DFT results

DFT-PBEsol run on ordered Ga0.2Sc0.8N [I4/m] finished: bulk modulus = 211 GPa
DFT-PBEsol run on GeSiN2O [Cc] finished: energy of formation = -1.17 eV per atom
DFT (LDA) run on Pt5InAs [P4/mmm] finished: density of states within about 0.2 eV of the Fermi level = 0.180 states/eV per atom
DFT-PBE run on LaAgO2 [P63/mmc], at 5 GPa (remark: without LO-TO splitting) finished: top optical phonon = 635 cm⁻¹
DFT-PBEsol run on IrPt [Cmmm] finished: volume = 14.8 Å³ per atom
DFT-PBE run on ordered AlAs0.5Sb0.5 [P-4m2] finished: mean electron mass = 0.11 electron masses
hybrid DFT (HSE06) run on B2NAs [P-4m2], -1% biaxial strain in the (110) plane finished: calculated band gap = 0.82 eV
DFT-PBEsol run on BeZnSnGeP4 [I-4] finished: calculated smallest direct gap = 1.139 eV
rev-vdW-DF2 run on ordered GeS0.25Se0.75 [Pm], uniaxial strain ∥ [010]: +1%, transverse dimensions constant finished: energy relative to the unstrained cell = 0.536 meV/atom, uniaxial stress, positive in tension = 0.865 GPa
rigid-ion Morse (force field) run on rhombohedral BaTiO3, -2.4% uniaxial strain parallel to [1-100] (remark: doubtful) finished: energy relative to the unstrained cell = 5.827 meV/atom, uniaxial stress, positive in tension = -6.061 GPa
PBE+D3 run on RbAlO2 [Fd-3m], +3% biaxial strain parallel to (110) finished: calculated smallest direct gap = 3.041 eV
hybrid DFT (HSE06) run on layered LiCoO2 [R-3m], +3% biaxial strain in the (0001) plane, other dimensions held finished: calculated smallest direct gap = 4.223 eV
DFT (r2SCAN) run on NaCl-type LaP, +1.2% biaxial strain parallel to (001) finished: volume = 28.6 Å³ per atom [measured: unstrained LaP (Fm-3m): volume = 27.18 Å³/atom (diffraction)]
DFT-PBEsol run on Ga2BC2 [I4/mmm] finished: lattice constant a = 3.264 Å, lattice constant c = 10.13 Å, density = 5.360 g/cm³, mean distance to the nearest neighbour = 1.691 Å
MACE-MPA-0 (machine-learned potential) run on Mo2RuCo [P4/mmm] finished: bulk modulus = 253 GPa
SevenNet-l3i5 (machine-learned potential) run on PtCoB2 [Pmn21] finished: shear modulus (Hill average) = 68.50 GPa, Young's modulus (Hill average) = 189.2 GPa
DFT-PBEsol run on Hg3S2Te [P3m1] finished: elastic constant C44 = 11.42 GPa, Poisson's ratio (Hill average) = 0.378, longitudinal speed of sound in a polycrystal = 2.994 km/s, transverse speed of sound in a polycrystal = 1.327 km/s, elastic Debye temperature = 146.1 K
DFT (r2SCAN) run on CaIrO3 [I4/mcm] (remark: doubtful: it includes the strain energy of another functional's geometry) finished: energy of formation = -1.77 eV per atom
HSE06@PBE run on ordered W0.5Mo0.5O3 [P21], -1% biaxial strain parallel to (001) finished: calculated band gap = 3.16 eV
CHGNet 0.3.0 (machine-learned potential) run on La3Tl [Pm-3m], +2.4% biaxial strain parallel to (001) finished: energy relative to the unstrained cell = 0.246 meV/atom, mean in-plane stress, positive in tension = 0.042 GPa
DFT (LDA) run on NiMn [R-3m], -3% biaxial strain in the (0001) plane finished: density of states within about 0.2 eV of the Fermi level = 1.559 states/eV per atom, mean Fermi velocity = 2.982 10⁵ m/s, energy relative to the unstrained cell = 41.72 meV/atom, mean in-plane stress, positive in tension = -23.55 GPa
DFT-PBE run on BaHgS2 [R-3m] finished: lowest optical phonon at the zone centre (negative if imaginary) = 53.96 cm⁻¹
DFT (r2SCAN) run on Mg3As2 [Pn-3m], +0.8% biaxial strain parallel to (001) (remark: without LO-TO splitting) finished: top optical phonon = 367 cm⁻¹
DFT-PBEsol run on Sc2GeSiO7 [Cm] (remark: doubtful) finished: hole mass (harmonic mean over directions) = 2.927 m_e
AM05 run on H2TeO3 [P1], at 5 GPa finished: calculated smallest direct gap = 3.480 eV
LAK run on CoPt [Pm-3m] finished: net moment = 1.27 μB per atom [measured: CoPt (CuAu type, P4/mmm): saturation moment per atom = 1 μB (0 K, ordered state)]
MACE-MPA-0 (machine-learned potential) run on Sr2ZrTiO6 [P4mm] finished: volume = 13.7 Å³ per atom
DFT-PBEsol run on rutile MoO2 [P42/mnm] (remark: doubtful: the cells may be in different spin or electronic states, so their differences needn't come from the stated change) finished: lattice constant a = 4.617 Å, lattice constant c = 3.157 Å [measured: a = 4.847, c = 2.814 Å (diffraction)]
MACE-MPA-0 (machine-learned potential) run on RhCo [P4/mmm] finished: energy relative to the R-3m order = -13.72 meV/atom
WC run on Cs4BiTaCl12 [R-3m], -0.5% biaxial strain parallel to (0001) finished: hole mass (harmonic mean over directions) = 3.304 m_e
SCAN run on ZnSb4 [P21/c], using the CdSb4 cell parameters (remark: doubtful) finished: density of states within about 0.2 eV of the Fermi level = 0.059 states/eV per atom
LDA (VWN) run on AlBN2 [P-6m2] finished: calculated smallest direct gap = 2.348 eV